Within GGA-PBEsol, RbCrS2 (space group R3m) (+2% biaxial strain in the (10-10) plane, other dimensions held) (remark: without LO-TO splitting) is found to have a maximum zone-center phonon frequency (no LO-TO splitting) of 306 cm⁻¹. B19 TiAu (space group Pmma) was studied in PET-OMat-S (machine-learned potential) (remark: without LO-TO splitting), where its maximum zone-center phonon frequency (no LO-TO splitting) equals 196 cm⁻¹. lead(IV) sulfide (space group Pnnm) was studied in vdW-DF2 (remark: without LO-TO splitting), where its maximum zone-center phonon frequency (no LO-TO splitting) equals 423 cm⁻¹. Hf$_{3}$Pt$_{2}$SSe$_{9}$ (space group P3m1) (lattice parameters set to Hf$_{3}$Zr$_{2}$SSe$_{9}$ values) was studied in r²SCAN+rVV10 (remark: without LO-TO splitting), where its maximum zone-center phonon frequency (no LO-TO splitting) equals 299 cm⁻¹. CdIn$_{4}$P$_{4}$Se (space group R3m) (under +1.2% shear between [1$\bar{1}$00] and [11$\bar{2}$0]) was studied in GGA-PBEsol (remark: without LO-TO splitting), where its maximum zone-center phonon frequency (no LO-TO splitting) equals 323 cm⁻¹. Mg$_{3}$La (space group Pm$\bar{3}$m) was studied in HSE06 hybrid DFT (remark: without LO-TO splitting), where its maximum zone-center phonon frequency (no LO-TO splitting) equals 194 cm⁻¹. IrNi (space group Pm$\bar{3}$m) (lattice parameters set to IrAl values) was studied in vdW-DF2 (remark: without LO-TO splitting), where its maximum zone-center phonon frequency (no LO-TO splitting) equals 172 cm⁻¹. AuZn$_{5}$ (space group P$\bar{6}$2m) (-1.5% (0001) biaxial strain, out-of-plane dimension fixed) was studied in r2SCAN meta-GGA (remark: without LO-TO splitting), where its maximum zone-center phonon frequency (no LO-TO splitting) equals 214 cm⁻¹. Within GGA-PBEsol, zinc-blende manganese telluride (lattice parameters set to MgTe values) (remark: without LO-TO splitting) is found to have a maximum zone-center phonon frequency (no LO-TO splitting) of 160 cm⁻¹. As measured, MnTe (F-43m) has a highest zone-centre phonon of 190 cm⁻¹ (film, 17 K, Raman scattering). ZrNiCuSi2 (space group I-4m2) (-2.4% uniaxial strain along [100]) was studied in GGA-PBEsol (remark: without LO-TO splitting), where its maximum zone-center phonon frequency (no LO-TO splitting) equals 515 cm⁻¹. Ca$_{4}$Si$_{2}$Se$_{7}$S (space group Pm) (under biaxial strain of +1.6% in the (100) plane) was studied in r2SCAN meta-GGA (remark: without LO-TO splitting), where its maximum zone-center phonon frequency (no LO-TO splitting) equals 477 cm⁻¹. NBrCl (space group P$\bar{1}$) was studied in HSE06+D3 (remark: without LO-TO splitting), where its maximum zone-center phonon frequency (no LO-TO splitting) equals 2548 cm⁻¹. Within r²SCAN+D3(BJ), HfSnSe$_{4}$ (space group C2/m) (lattice parameters set to HfSnS$_{4}$ values) (remark: without LO-TO splitting) is found to have a maximum zone-center phonon frequency (no LO-TO splitting) of 256 cm⁻¹. Within GGA-PBEsol, TaIr$_{2}$Cu (space group I4/mmm) (remark: without LO-TO splitting) is found to have a maximum zone-center phonon frequency (no LO-TO splitting) of 205 cm⁻¹. ZrSn$_{2}$ (space group I4/mcm) was studied in r2SCAN meta-GGA (remark: without LO-TO splitting), where its maximum zone-center phonon frequency (no LO-TO splitting) equals 244 cm⁻¹. LiFe$_{2}$IO$_{6}$ (space group R3) (lattice parameters set to LiNi$_{2}$IO$_{6}$ values) was studied in r2SCAN meta-GGA (remark: without LO-TO splitting), where its maximum zone-center phonon frequency (no LO-TO splitting) equals 678 cm⁻¹. Within PET-OMat-S (machine-learned potential), HfAuAl (space group P63/mmc) (remark: without LO-TO splitting) is found to have a maximum zone-center phonon frequency (no LO-TO splitting) of 305 cm⁻¹. Within r2SCAN meta-GGA, V$_{3}$Al (space group P4/mmm) (remark: without LO-TO splitting) is found to have a maximum zone-center phonon frequency (no LO-TO splitting) of 336 cm⁻¹. Mg$_{2}$TaN$_{3}$ (space group Cmc2$_{1}$) was studied in r2SCAN meta-GGA (remark: without LO-TO splitting), where its maximum zone-center phonon frequency (no LO-TO splitting) equals 863 cm⁻¹. FrRbAg$_{2}$Te$_{2}$ (space group P$\bar{3}$m1) was studied in HISS (remark: without LO-TO splitting), where its maximum zone-center phonon frequency (no LO-TO splitting) equals 132 cm⁻¹. Within HISS, MgCu$_{2}$Ga (space group P4/mmm) (under +3.6% shear between [100] and [001]) (remark: without LO-TO splitting) is found to have a maximum zone-center phonon frequency (no LO-TO splitting) of 302 cm⁻¹. Cd$_{2}$In$_{3}$GaO$_{8}$ (space group R$\bar{3}$m) was studied in GGA-PBEsol (remark: without LO-TO splitting), where its maximum zone-center phonon frequency (no LO-TO splitting) equals 603 cm⁻¹. Within r2SCAN meta-GGA, FeV (space group Pm$\bar{3}$m) (under biaxial strain of -2% in the (001) plane) (remark: doubtful; without LO-TO splitting) is found to have a maximum zone-center phonon frequency (no LO-TO splitting) of 216 cm⁻¹. Within r2SCAN meta-GGA, InAl$_{2}$N$_{3}$ (space group Cc) (remark: without LO-TO splitting) is found to have a maximum zone-center phonon frequency (no LO-TO splitting) of 737 cm⁻¹.